Simulation summary

CoNiGe₄ (cobalt nickel germanide) (R3̄m) was studied in hybrid DFT (HSE06), where its atomic volume equals 14.7 Å³/atom.

Within PET-MAD-S 1.6 (machine-learned potential), zircon-type hafnium(IV) silicate (-1% uniaxial strain along [110]) is found to have an atomic volume of 10.8 Å³/atom. In experiments on unstrained HfSiO4 (I41/amd), the volume is 10.73 Å³/atom (diffraction).

Within DFT (r2SCAN), InGaSb2 (I-42d) is found to have an atomic volume of 31.9 Å³/atom.

TiZrNi intermetallic (I4mm) was studied in DFT (r2SCAN), where its atomic volume equals 16.5 Å³/atom.

lanthanum diselenide (C2/m) was studied in DFT (PBEsol), where its atomic volume equals 28.5 Å³/atom.

RbBeP (rubidium beryllium phosphide) (P6₃/mmc) was studied in DFT (PBEsol), where its atomic volume equals 21.9 Å³/atom.

Within DFT (r2SCAN), MgScNi4 (F-43m) is found to have an atomic volume of 13.0 Å³/atom.

Within LAK, Sr₃SSe₂ (P3̄m1) is found to have an atomic volume of 30.4 Å³/atom.

Within HISS+SOC, CdHg2Zn2Se5 (R3m) (+1.2% biaxial strain in the (0001) plane) is found to have an atomic volume of 26.5 Å³/atom.

Within hybrid DFT (HSE06), Ta₂NbNi intermetallic (P4/mmm) is found to have an atomic volume of 16.1 Å³/atom.

Ag₂CdGeTe₃Se (Cm) was studied in DFT (r2SCAN), where its atomic volume equals 30.7 Å³/atom.

Within TM, ZrNbBi intermetallic (I4/mmm) is found to have an atomic volume of 22.0 Å³/atom.

Within DFT (r2SCAN), LaAuGa₆ intermetallic (P4/mmm) (at 20 GPa) is found to have an atomic volume of 16.7 Å³/atom.

InGa3P3Bi (R3m) was studied in MACE-MPA-0 (machine-learned potential), where its atomic volume equals 24.3 Å³/atom.

silicon(IV) oxide (Cc) was studied in DFT (PBEsol), where its atomic volume equals 15.4 Å³/atom. In experiments on it, the volume is 14.65 Å³/atom (diffraction).

Within DFT (r2SCAN), Mg2Cu3S4Te (R3m) (-3% uniaxial strain along [0001]) is found to have an atomic volume of 20.7 Å³/atom.

LN-type zinc tin trioxide was studied in B1WC, where its atomic volume equals 11.1 Å³/atom.

Ge4SeTe3 (P4/mmm) was studied in PET-OMAD-S (machine-learned potential), where its atomic volume equals 24.7 Å³/atom.

Within PBEsol+D3(BJ), indium(II) telluride (C2/m) is found to have an atomic volume of 33.7 Å³/atom. As measured, InTe (Fm-3m) has a volume of 29.22 Å³/atom (diffraction).

Within rVV10, Zr₂STe₂Se (Cm) (remark: doubtful: it relaxed to a cell whose proportions differ from the given one's by over 8%) is found to have an atomic volume of 28.4 Å³/atom.

SrCaBr2 (R-3m) was studied in hybrid DFT (HSE06), where its atomic volume equals 43.9 Å³/atom.

Cd₅S₄Se (Cm) was studied in SevenNet-0 (machine-learned potential), where its atomic volume equals 26.9 Å³/atom.

In₂TiH₆ (indium titanium hydride) (C2/m) was studied in r2SCAN+rVV10, where its atomic volume equals 10.5 Å³/atom.

Within rigid-ion Morse (force field), strontium zincate (R3̄m) (+2.4% biaxial strain in the (0001) plane) (remark: doubtful: it relaxed to a cell whose proportions differ from the given one's by over 8%) is found to have an atomic volume of 20.4 Å³/atom. As measured, unstrained SrZnO2 (Pnma) has a volume of 13.90 Å³/atom (diffraction).